DFT results

Crystal, Space group, System, Theory, Remark, Result, expt.
SbTeS, C2/m, -, PBEsol, -, heat of formation -0.1 eV atom⁻¹, -
Ti2PdAgAl2, #187, -, PET-OMAD-S (machine-learned potential), -, bulk elastic modulus 129 GPa, -
Ti2In, P63/mmc, -, PET-OMAD-S (machine-learned potential), -, heat of formation -0.2 eV atom⁻¹, -
Mg3Rh3In, #166, -, HSE06, doubtful: it includes the strain energy of another functional's geometry, heat of formation -0.7 eV atom⁻¹, -
MnSn, #198, in the unit cell of MnGe, r2SCAN, without LO-TO splitting, highest phonon wavenumber at q = 0 (without LO–TO splitting) 342 1/cm, -
In3Ga2AlAs6, #21, -, PET-OMAD-S (machine-learned potential), -, Hill shear modulus 29.07 GPa; isotropic Young's modulus in the Voigt–Reuss–Hill (VRH) scheme 74.82 GPa; ν_VRH 0.287; empirical Vickers hardness estimate 4.389 GPa; longitudinal wave velocity of the polycrystalline aggregate 4.315 km s⁻¹; polycrystalline transverse sound velocity 2.358 km s⁻¹, -
Ag2FeSnS4, Fmm2, -, Hartree-Fock, -, largest single-site spin moment (m_max) 3.763 μB, -
Na3In2GaO6, #162, "ε_[0001] = +1%, uniaxial", HSE06, -, calculated E_g 3.7 eV, -
NiAlGe, #216, pressure: 4 GPa, N12, without LO-TO splitting, highest phonon wavenumber at q = 0 (without LO–TO splitting) 312 1/cm, -
KTlGe, #187, -, MACE-MPA-0 (machine-learned potential), -, heat of formation 0.0 eV atom⁻¹, -
Zr2SSe2Te, #8, -, r²SCAN+D3(BJ), -, length of lattice vector a 14.37 Å; b-axis lattice constant 3.801 Å; unit-cell parameter c 6.583 Å; density ρ 5.189 g cm⁻³; mean nearest-neighbour distance 2.658 Å; β (conventional cell) 117.2 °, -
Hf2TiPt9, #164, -0.75% (0001) biaxial strain, r2SCAN, -, ε_zz (z normal to the (0001) plane) 0.542 %, -
SrCuBi, P63/mmc, -, r2SCAN, -, V/N 28 Å3/atom, -
B2Se2ClF, Amm2, -, HSE06+D3, -, density ρ 2.626 g cm⁻³; mean nearest-neighbour distance 1.661 Å; length of lattice vector a 7.362 Å; b-axis lattice constant 6.344 Å; unit-cell parameter c 12.68 Å; mean F NN distance 1.313 Å, -
TiPd7, #139, +2.4% (100) biaxial strain, EAM (force field), -, V/N 15 Å3/atom, -
Li3VO4, C2/m, on the lattice of Li3TaO4, WC, -, calculated E_g 1.1 eV, "unstrained Li3VO4 (Pmn21): optical gap = 3.87 eV (single crystal, UV-visible transmission edge)"
NbCu2, P6/mmm, at 12 GPa, r2SCAN, -, V/N 13 Å3/atom, -
CN, #58, -, PBEsol, without LO-TO splitting, highest phonon wavenumber at q = 0 (without LO–TO splitting) 1328 1/cm, "CN (Pbca): highest zone-centre phonon = 2340 cm⁻¹ (20 K, Raman spectroscopy)"
MoAl, Cmmm, -, r2SCAN, -, bulk elastic modulus 191 GPa, -
Na4AuHCl2, #10, -, MACE-MPA-0 (machine-learned potential), -, bulk elastic modulus 21 GPa, -
iron thiogallate (FeGa2S4), #111, -, PBEsol+DMFT, not the ground state, largest paramagnetic-state d-shell local moment at long times 3.758 μB; max. instantaneous d moment 3.800 μB, -
MnP-type nickel monosilicide, #62, -, r2SCAN, -, maximum distance from Si to its first-shell neighbors 2.641 Å, -
zinc-blende AlP, F-43m, -, PBEsol, -, heat of formation -0.6 eV atom⁻¹, "formation enthalpy = -166.5 kJ/mol (single crystal, 298 K)"
NiPt2Pd, #123, -, PBEsol, -, bulk elastic modulus 245 GPa, -